DFT results

- tetragonal MnAlSi (space group I4mm), free holes: r²SCAN + spin-orbit coupling (remark: The undoped crystal's own electrons and holes change the coefficient by 10 μV/K or more up to 10¹⁸ per cm³ at 600 K and up to 10¹⁹ at 900 K, and the second set's often at heavier doping and lower temperature too. Those values, of which some even have their sign reversed, hang on the gap, and on giving electrons and holes the same relaxation time. HSE06 gives these bands a gap of 2.00 eV) S (900 K, doping 1e+18 cm⁻³) -43 μV/K, S (900 K, doping 1e+19 cm⁻³) 355 μV/K, S (900 K, doping 1e+20 cm⁻³) 384 μV/K, S (900 K, doping 1e+21 cm⁻³) 206 μV/K
- orthorhombic BaTa2O6 (space group Pbam), evaluated at temperature T = 600 K: r2SCAN meta-GGA third-order anharmonic force in classically sampled thermal configurations as a percent of the harmonic force 20, four-phonon scattering as a percentage of all scattering of heat-carrying phonons 13, tunnelling contribution as a percentage of thermal conductivity 26
- Zr6ON (space group R32): r2SCAN meta-GGA SC gap 0.33 meV, relative width of the superconducting gap distribution 48 %, superconducting London penetration depth 120 nm, superconducting coherence length 77 nm, electronic specific heat coefficient γ including electron-phonon enhancement 22 mJ/(K² mol of formula units), spin-summed density of states at the Fermi energy 0.76 per eV per atom
- tetragonal TmBi2O4Br (space group P4/mmm), free holes: HSE06 hybrid DFT largest ratio of power factor to scattering time at 300 K 12 ×10¹⁰ W/(m K² s), largest ratio of power factor to scattering time at 600 K 36 ×10¹⁰ W/(m K² s), largest ratio of power factor to scattering time at 900 K 56 ×10¹⁰ W/(m K² s)
- beta-Cd(OH)2: r²SCAN+rVV10 (remark: without LO-TO splitting) highest optical phonon frequency at Γ 3758 cm⁻¹ [measured: highest zone-centre phonon 3607 cm⁻¹ (powder, infrared absorption)]
- rhombohedral AgScTe2 (space group R3m): r²SCAN and r²SCAN+rVV10 optical permittivity ε_opt 10.7, lattice contribution to the permittivity ε_latt 7.00, refraction index 3.27, double refraction 0.179, normal-incidence reflectivity from ε∞ 0.283, electronic polarizability volume 21.0 Å³ per formula unit
- cubic Ca6Sn2NF (space group Fm-3m), evaluated at temperature T = 300 K: r2SCAN meta-GGA lattice thermal conductivity κL 3.4 W/m·K, isotope-pure lattice thermal conductivity (LTC) 3.5 W/m·K, κL at 100 nm grain size 2.8 W/m·K, phonon thermal diffusivity 2.1 mm²/s, isochoric heat capacity Cv 1.63 MJ/(m³ K), heat-capacity-weighted anharmonic phonon linewidth as a percentage of frequency 2.5
- orthorhombic La2TiS5 (space group Pnma), evaluated at temperature T = 600 K: r2SCAN meta-GGA heat-carrier mean free path (median) 12 nm, median phonon group velocity (heat-carrying modes) 2.7 km/s, median relaxation time of heat-carrying phonons 3.8 ps
- monoclinic Ba2SnOF6 (space group Cc), free holes: r²SCAN + spin-orbit coupling (remark: The holes are so heavy that they may hop rather than move in bands, which the calculation assumes) S (300 K, doping 1e+18 cm⁻³) 720 μV/K, S (300 K, doping 1e+19 cm⁻³) 521 μV/K, S (300 K, doping 1e+20 cm⁻³) 324 μV/K, S (300 K, doping 1e+21 cm⁻³) 133 μV/K
- Yb2AlSi2 (space group P4/mbm): r2SCAN meta-GGA shortest Si–Si bond length 2.37 Å, minimum Al–Si interatomic distance 2.69 Å, minimum Yb–Si interatomic distance 2.90 Å
- CuScF5 (space group C2/c), at 300 K: r2SCAN meta-GGA median speed of heat-carrying phonons along the lowest-κ direction 1.9 km/s, median τph (heat carriers, lowest-κ direction) 3.0 ps
- rhombohedral SrCa2(PO4)2 (space group R-3m), free carriers (electrons): r²SCAN + spin-orbit coupling S (900 K, doping 1e+18 cm⁻³) -751 μV/K, S (900 K, doping 1e+19 cm⁻³) -553 μV/K, S (900 K, doping 1e+20 cm⁻³) -356 μV/K, S (900 K, doping 1e+21 cm⁻³) -168 μV/K